Computed values

- RbFeGaF6 (P312), +2.4% shear strain between [0001] and [1-100]: PBE0 highest spin moment of any atom 3.634 μB
- Co5Ir (P-62m), [1-100]–[0001] shear strain: +1.2%: HSE06 (remark: doubtful: the cell isn't fully relaxed) calculated band gap Eg 0.0 eV
- SnPd6Hf (P4/mmm): vdW-DF2 (remark: doubtful: it includes the strain energy of another functional's geometry) formation energy per atom -0.4 eV per atom
- Sc3S2 (R-3m), biaxial ε∥ = -1.5%, (10-10) plane: MGGAC DOS within ~0.2 eV of EF 0.745 states/eV per atom
- GdOCl (P4/nmm), -3% uniaxial strain along [001]: GAM calculated band gap Eg 2.2 eV
- IrRuY (Imma), biaxial ε∥ = -3.6%, (001) plane: MS-PBEl (remark: doubtful: the average over energy may be far from the value at the Fermi level itself, and can even change the other way) DOS within ~0.2 eV of EF 0.904 states/eV per atom
- Al2Au2Cd2Sr (R-3m): HISS bulk modulus 64 GPa
- FeLa3Mg (Pm-3m): WC DOS within ~0.2 eV of EF 1.091 states/eV per atom
- YLaO3 (P-6m2), (0001) plane strained biaxially by +1.6%, remaining dimensions unchanged: HSE06+BSE 589 nm refractive index with excitonic contributions included 1.926
- Cd4HgSTe4 (R3m): PET-OMAD-S (machine-learned potential) volume per atom 32 A^3/atom
- WTi4C4N (R-3m): SevenNet-0 (machine-learned potential) (remark: without LO-TO splitting) top zone-centre optical mode 661 cm⁻¹
- Mo3SSe5 (Cm), biaxial ε∥ = -1.5%, (001) plane: MACE-MPA-0+D3(BJ) (machine-learned potential) E(ε) − E(0) 4.161 meV atom⁻¹, mean in-plane stress (negative in compression) -2.364 GPa
- Ni2Zr3HfGe2Si2 (Cm), biaxial ε∥ = -1.5%, (010) plane: PBEsol volume per atom 16 A^3/atom
- YCuS2 (C2/m), on the lattice of YCuSe2: SCAN (remark: doubtful) me* 0.96 m_e
- AlGa2ScN4 (Pm), [100]–[010] shear strain: +6.75%: GLLB-SC me* 0.29 m_e
- Zn3Pt5 (R-3m): PBEsol formation energy per atom -0.4 eV per atom
- VMnCoS4 (Cm), up-up-down spin configuration: HSE06 (remark: doubtful: it includes the strain energy of another functional's geometry) energy relative to the ferromagnetically initialized state 303.6 meV per Mn atom
- Sr2Cu2Al (R-3m), +2.4% biaxial strain in the (0001) plane, other dimensions held: OFR2 DOS within ~0.2 eV of EF 0.686 states/eV per atom
- C2H3AgClN (P2_1/m), at a pressure of 0.5 GPa: HSE06+D3 volume per atom 14 A^3/atom
- InAg3Se2 (R32): r²SCAN-L DOS within ~0.2 eV of EF 0.088 states/eV per atom
- Mn6C (P-31m): r2SCAN (remark: without LO-TO splitting) top zone-centre optical mode 746 cm⁻¹
- InPd (C2/m): MACE-MPA-0 (machine-learned potential) formation energy per atom -0.5 eV per atom; vs experimental value: InPd (Pm-3m): formation enthalpy -122.8 kJ/mol (powder, 320 K, liquid-tin solution calorimetry)
- Ni2PdFe2Mn (P4mm): PBEsol S-wave velocity of the polycrystalline material 3.022 km s⁻¹, Debye temperature from elastic constants 439.9 K
- Cu3V2 (I4/mmm): MS0 calculated band gap Eg 0.0 eV